| compound | space group | system | functional | result | experiment |
|---|---|---|---|---|---|
| tetragonal ZrAl | P4/mmm | - | r²SCAN+D3(BJ) | resistivity–mean free path product in the basal plane 8.552 10⁻¹⁶ Ω m²; ρλ product along [001] 13.49 10⁻¹⁶ Ω m² | - |
| monoclinic Al2Se3 (aluminum selenide) | Cc | -2% (001) biaxial strain | HSE06 | calculated energy band gap 2.93 eV | unstrained Al2Se3 (Cc): band gap 3.1 eV |